Computed values

We ran HSE06 hybrid DFT on CaCoCuSi2 (I-4m2) (remark: doubtful: a missing or small moment may come from starting with too little spin, or none) and found that its DOS within ~0.2 eV of EF is 0.374 states/eV per atom, its shear modulus (VRH average) is 60.66 GPa, its Young's modulus (Voigt–Reuss–Hill average) is 154.2 GPa, its elastic constant C11 is 203.8 GPa, its elastic constant C12 is 56.12 GPa and its elastic constant C13 is 76.09 GPa. We ran DFT (PBEsol) on FeIr4In3 (P4/mmm, no. 123) (biaxial ε∥ = +1.2%, (001) plane) and found that its cell length a is 4.269 Å, its lattice parameter c is 6.956 Å, its density is 15.31 g/cm3, its nearest-neighbor distance averaged over all atoms is 2.726 Å, its minimum first-shell coordination distance d_min of Ir is 2.697 Å and its distance from iridium to the furthest atom in its first coordination sphere is 3.019 Å. We ran HSE12 on Ag2CuSbS4 (I-42m) and found that its calculated band gap Eg is 1.02 eV. We ran r2SCAN+SOC on MoRu2Zn (Fm-3m, no. 225) and found that its DOS within ~0.2 eV of EF is 0.206 states/eV per atom. When Ta2ReS4Se2 (P3m1) is calculated with r2SCAN+D3(BJ), the DOS within ~0.2 eV of EF is 0.585 states/eV per atom and the maximum local spin moment is 0.510 Bohr magnetons. We ran MACE-MPA-0 (machine-learned potential) on Fe5Co3PtNi (P4mm, no. 99) (remark: doubtful: it relaxed to a cell whose proportions differ from the given one's by over 8%) and found that its E_form is -0.03 eV atom⁻¹. We ran r2SCAN meta-GGA on ordered MgS0.25Se0.5Te0.25 (C222, no. 21) (-0.8% [001] uniaxial strain) and found that its calculated smallest valence-to-conduction band gap at the same k-point is 2.961 eV. We ran HSE06+D3(BJ) on GeBi6Te10 (R-3m) (-1.2% biaxial strain in the (0001) plane) and found that its calculated band gap Eg is 1.06 eV. When C3Si7 (Cm, no. 8) (biaxial ε∥ = +2.4%, (001) plane) is calculated with r2SCAN meta-GGA, the mean atomic volume is 14.1 Å3/atom. We ran GFN1-xTB (tight binding) on Ga4Al3PAs6 (R3m) and found that its mean atomic volume is 22.8 Å3/atom. We ran r2SCAN meta-GGA on Rb2CaHgF6 (Fm-3m, no. 225) and found that its mean atomic volume is 18.3 Å3/atom. When BaCo2Ge (P6_3/mmc, no. 194) (at p = 3 GPa) is calculated with r2SCAN meta-GGA (remark: doubtful), the mean atomic volume is 20.8 Å3/atom. We ran WC on MnFe5PtNi (Amm2, no. 38) and found that its magnetic moment is 2.15 μB per atom. When SnSeO (P31) (-1% biaxial strain in the (0001) plane) is calculated with B1WC, the calculated smallest valence-to-conduction band gap at the same k-point is 2.317 eV. When In2Ga2B4AsP7 (P1) (P1 order with 17% unlike pairs) is calculated with PBEsol0 (remark: doubtful: a label or description may not fit the structure that was computed), the calculated band gap Eg is 1.61 eV. We ran DFT (PBEsol) on LuAuSSe (C2/m, no. 12) and found that its density is 8.810 g/cm3, its nearest-neighbor distance averaged over all atoms is 2.545 Å, its cell length a is 14.46 Å, its b is 4.014 Å, its lattice parameter c is 6.870 Å and its β (conventional cell) is 114.1 °. When 2H-tantalum(IV) sulfide is calculated with rVV10, the mean atomic volume is 20.2 Å3/atom. Measurements on TaS2 (P63/mmc) find a volume of 19.18 Å³/atom (diffraction). We ran modified Tersoff (force field) on open-framework silicon (Si24) (-0.8% [001] uniaxial strain) and found that its strain energy per atom is 0.505 meV/atom and its uniaxial stress (+ tensile, − compressive) is -0.897 GPa. We ran DFT (PBEsol) on Li2RaSiSe4 (I-42m, no. 121) and found that its density is 4.772 g/cm3, its nearest-neighbor distance averaged over all atoms is 2.506 Å, its cell length a is 6.953 Å, its lattice parameter c is 8.404 Å and its average Si-site bond length (4 nearest neighbors) is 2.285 Å. When ZnAl4As4Se (R3m, no. 160) is calculated with DFT (PBEsol), the low-frequency dielectric constant is 11.4. When Rh2Cu3 (R-3m, no. 166) is calculated with HSE06 hybrid DFT (remark: without LO-TO splitting), the highest optical phonon frequency at Γ is 239 cm^-1. When ScAgZrSe4 (Imma, no. 74) is calculated with HSE06 hybrid DFT, the conduction-band effective mass is 0.32 m_e. When Pt3Te2 (R32, no. 155) is calculated with RPA@r2SCAN, the E_form is -0.21 eV atom⁻¹. When MnAl2TiO6 (R3) (-0.5% biaxial strain in the (0001) plane) is calculated with r2SCAN meta-GGA (remark: not the ground state), the magnetic moment is 0.50 μB per atom. When Bi2Se3 (bismuth(III) selenide) (P31c, no. 159) (biaxial ε∥ = +2%, (10-10) plane) is calculated with HSE06 hybrid DFT, the calculated band gap Eg is 1.48 eV. Experiment gives unstrained Bi2Se3 (tetradymite, R-3m) a band gap of 0.27 eV (298 K). When NiAgRu6 (P2/m, no. 10) is calculated with r2SCAN meta-GGA, the DOS within ~0.2 eV of EF is 0.939 states/eV per atom, the shear modulus (VRH average) is 138.4 GPa, the Young's modulus (Voigt–Reuss–Hill average) is 353.6 GPa, the Voigt-Reuss-Hill Poisson ratio ν_VRH is 0.278, the longitudinal wave speed cL in a polycrystal is 6.188 km s⁻¹ and the transverse sound velocity vt of the polycrystalline aggregate is 3.432 km s⁻¹. When AlB6P7 (R3, no. 146) is calculated with HSE06 hybrid DFT, the calculated band gap Eg is 1.99 eV. When N (nitrogen) (C222_1, no. 20) is calculated with PBEsol+D3, the mean atomic volume is 18.0 Å3/atom. We ran r2SCAN meta-GGA on RuAg2O2F4 (C2/m) and found that its calculated smallest valence-to-conduction band gap at the same k-point is 1.034 eV. We ran PET-MAD-S 1.6 (machine-learned potential) on ordered In0.75Al0.25P0.75As0.25 (Pmm2, no. 25) (in the Ga3AlP3As lattice) and found that its compression modulus is 144 GPa. We ran r2SCAN meta-GGA on CsPdO6Br (P312, no. 149) (biaxial ε∥ = +0.75%, (11-20) plane) and found that its calculated band gap Eg is 1.80 eV. We ran SevenNet-l3i5 (machine-learned potential) on TaCoSi (R-3m) and found that its shear modulus (VRH average) is 52.87 GPa, its Young's modulus (Voigt–Reuss–Hill average) is 143.8 GPa, its elastic constant C11 is 250.4 GPa, its elastic constant C12 is 161.7 GPa, its elastic constant C13 is 133.5 GPa and its elastic constant C33 is 198.5 GPa.